Simulation summary

With r²SCAN+rVV10, we obtain for Cs3Br3F in C2/m a mean atomic volume of 40 A^3/atom.

With r²SCAN, we obtain for Fr2ThF7 in No. 15 a mean atomic volume of 20 A^3/atom.

With r²SCAN, we obtain for RbPt2F11 in No. 72 a mean atomic volume of 18 A^3/atom.

With r²SCAN, we obtain for LaPt2Cu in No. 166 a mean atomic volume of 18 A^3/atom.

With r²SCAN+rVV10, we obtain for BaBi3Sb in P-1 a mean atomic volume of 35 A^3/atom.

Calculations on KBiCuCl5 in No. 15 with r²SCAN+rVV10 yield a mean atomic volume of 28 A^3/atom.

Calculations on KFe2Br8 in No. 12 with r²SCAN+U+rVV10 yield a mean atomic volume of 37 A^3/atom.

Calculations on Cr9(PO4)8 in No. 2 with r²SCAN+U yield a mean atomic volume of 12 A^3/atom.

With r²SCAN, we obtain for Ce6Pt11In14 in No. 12 a mean atomic volume of 22 A^3/atom.

Calculations on CsNaSn2I6 in R3 with r²SCAN+rVV10 yield a mean atomic volume of 44 A^3/atom.

Calculations on K3GaF6 in No. 14 with r²SCAN yield a mean atomic volume of 16 A^3/atom. In the lab, K3GaF6 (Fm-3m) shows a volume of 16.26 Å³/atom (diffraction).

With r²SCAN, we obtain for Ti6CrIr5 in Cmmm a mean atomic volume of 15 A^3/atom.

Calculations on MnPt9Zn2 in No. 123 with r²SCAN yield a mean atomic volume of 15 A^3/atom.

Calculations on Ni8Rh2Zn in No. 12 with r²SCAN yield a mean atomic volume of 11 A^3/atom.

With r²SCAN, we obtain for NbPdSi in No. 11 a mean atomic volume of 15 A^3/atom.

Calculations on NbRhPt4 in No. 12 with r²SCAN yield a mean atomic volume of 15 A^3/atom.

With r²SCAN, we obtain for In2Mo15Se19 in No. 167 a mean atomic volume of 23 A^3/atom. Measurements on it find a volume of 21.87 Å³/atom (diffraction).

With r²SCAN, we obtain for Hf4AlGeC2 in No. 187 a mean atomic volume of 16 A^3/atom.

Calculations on CsRbCuAs in No. 40 with r²SCAN+rVV10 yield a mean atomic volume of 32 A^3/atom.

With r²SCAN+rVV10, we obtain for Rb2GeOTeSe in No. 12 a mean atomic volume of 32 A^3/atom.

With r²SCAN, we obtain for Ir2PdSn4 in No. 166 a mean atomic volume of 21 A^3/atom.

Calculations on LiMgRhF6 in No. 102 with r²SCAN yield a mean atomic volume of 11 A^3/atom.

Calculations on NiAu4Sn10 in R-3m with r²SCAN yield a mean atomic volume of 24 A^3/atom.

Calculations on NiSb3 in Im-3 with r²SCAN yield a mean atomic volume of 24 A^3/atom.

Calculations on KAgPu2Cl8 in P2/m with r²SCAN+U yield a mean atomic volume of 31 A^3/atom.

With r²SCAN+rVV10, we obtain for Pb3(BO3)2 in No. 12 a mean atomic volume of 15 A^3/atom.

With r²SCAN, we obtain for K2Tc3Se6 in No. 15 a mean atomic volume of 25 A^3/atom.

With r²SCAN+rVV10, we obtain for C10H14B2Cl4CuN2O4 in No. 2 a mean atomic volume of 11 A^3/atom.

Calculations on Y(ClO4)3 in P63/m with r²SCAN yield a mean atomic volume of 14 A^3/atom.

Calculations on La4Sn2Bi in No. 122 with r²SCAN yield a mean atomic volume of 34 A^3/atom.

Calculations on KOsO4 in I41/a with r²SCAN yield a mean atomic volume of 17 A^3/atom.

With r²SCAN, we obtain for Y4MnGe8 in No. 25 a mean atomic volume of 21 A^3/atom.